DFT results

ordered Sn0.25Ge0.75Se (space group Cc, #9) was studied in PET-OMat-S (machine-learned potential) (remark: doubtful: it includes the strain energy of another functional's geometry), where its E_form equals -0.3 eV per atom.
TiZrVN3 (space group P3m1, #156) was studied in PET-OMat-S (machine-learned potential) (remark: without LO-TO splitting), where its top zone-centre optical mode equals 565 cm-1.
Within PBEsol, NbTaO5 (space group Pm, #6) (+0.75% biaxial strain in the (001) plane) is found to have a lattice constant a of 3.869 Å, a lattice parameter b of 3.885 Å, a unit-cell parameter c of 6.758 Å, a theoretical density of 6.034 g/cm³, an avg. NN distance r_NN of 1.934 Å and a min. Nb–1NN distance of 1.869 Å.
Within MACE-MPA-0 (machine-learned potential), layered LiCoO2 (space group R-3m) is found to have a volume of 8 A^3/atom. When it is measured, the volume is 8.06 Å³/atom (diffraction).
Within PBEsol, cubic MoSrO3 is found to have a lowest zone-centre optic mode frequency (negative when imaginary) of 108.4 cm-1.
Within GW (G0W0@PBE), ordered Mg0.5Zn0.5O (space group P3m1, #156) (+3% biaxial strain in the (0001) plane, other dimensions held) is found to have a calculated smallest direct gap of 3.148 eV. As measured, Mg0.5Zn0.5O (alloy, P63mc) has a band gap of 4.5 eV (film).
Ge2SbGaTe5 (space group P3m1, #156) (+1.5% biaxial strain in the (0001) plane, other dimensions held) was studied in LDA+SOC, where its average DOS within approximately ±0.2 eV of the Fermi level equals 0.327 states/eV per atom.
ordered CdSe0.75Te0.25 (space group R-3m, #166) was studied in PBE, where its average DOS within approximately ±0.2 eV of the Fermi level equals 0.216 states/eV per atom.
TiTaAl2 (space group Amm2) was studied in PET-MAD-S 1.6 (machine-learned potential) (remark: without LO-TO splitting), where its top zone-centre optical mode equals 328 cm-1.
Within PBE, W2Zr3Si3 (space group P6_3/mcm, #193) is found to have a volume of 17 A^3/atom.
ordered W0.25Mo0.75S2 (space group P-6m2, #187) was studied in LDA, where its electron effective mass m* equals 0.56 m₀.
Within optB88-vdW, Ni2OSCl2 (space group Pmm2) is found to have a volume of 16 A^3/atom.
Within PBEsol, CuAuLa2Se4 (space group Pma2, #28) (-2.4% biaxial strain in the (001) plane) is found to have a calculated smallest direct gap of 1.080 eV.
FeZnBaH6 (space group F-43m, #216) was studied in SevenNet-0 (machine-learned potential), where its E_form equals -0.1 eV per atom.
MoSi2-type AlAu2 (-3% uniaxial strain along [001]) was studied in r²SCAN, where its average DOS within approximately ±0.2 eV of the Fermi level equals 0.245 states/eV per atom, its Fermi-surface average of v_F equals 11.74 10⁵ m/s, its strain energy equals 4.508 meV atom⁻¹ and its uniaxial stress (tension positive) equals -2.015 GPa.
CaMn2SbBi (space group P3m1, #156) was studied in MACE-MPA-0 (machine-learned potential), where its volume equals 27 A^3/atom.